Simulation summary

PBE+D3 predicts that tetragonal rutile tin dioxide has a theoretical band gap of 0.8 eV. As measured, it has a band gap of 3.5 eV (approximate).
PBE predicts that tetragonal Hf2Ge (hafnium germanide) (space group #140) (+2.4% biaxial strain in the (001) plane) has a theoretical band gap of 0.0 eV. When unstrained Hf2Ge (I4/mcm) is measured, the band gap is 0 eV (metallic, no gap).
GLLB-SC predicts that monoclinic ordered MgTe0.5Se0.5 (space group #8) has a theoretical band gap of 4.1 eV.
HSE06 gives zinc-blende aluminum arsenide (space group #216) (at 6 GPa) a theoretical band gap of 2.0 eV. In the lab, AlAs (F-43m) at ambient pressure shows a band gap of 2.16 eV (298 K).
LDA gives tetragonal As2 B1 Ga1 (space group #115) a theoretical band gap of 0.3 eV.
PBEsol gives wurtzite zinc sulphide (at 16 GPa) a theoretical band gap of 2.8 eV. Experiment gives ZnS (2H, P63mc) at ambient pressure a band gap of 3.91 eV (2 K, gap at Gamma).
PBEsol predicts that zircon-type calcium chromate has a theoretical band gap of 2.2 eV.
rev-vdW-DF2 predicts that rhombohedral carbon (C) (space group #166) (at 3 GPa) has a theoretical band gap of 0.0 eV. Experimentally, C (phase not stated) at ambient pressure has a band gap of 5.48 eV (extrapolated to 0 K).
PBEsol gives α-gallium nitride (-3% uniaxial strain along [0001]) a theoretical band gap of 2.0 eV. Experiment gives unstrained GaN (2H, P63mc) a band gap of 3.39 eV (300 K).
GW (G0W0 from PBE) gives villiaumite (sodium fluoride) (at 6 GPa) a theoretical band gap of 11.4 eV. In the lab, NaF (Fm-3m) at ambient pressure shows a band gap of 11.0 eV.
HSE06 predicts that zinc-blende AlP (space group F-43m) (+1% biaxial strain in the (001) plane, other dimensions held) has a theoretical band gap of 2.3 eV. In experiments on unstrained AlP (zincblende, F-43m), the band gap is 2.43 eV (300 K, indirect).
LDA gives delafossite cuprous aluminate (space group #166) (-2% biaxial strain in the (0001) plane) a theoretical band gap of 2.0 eV.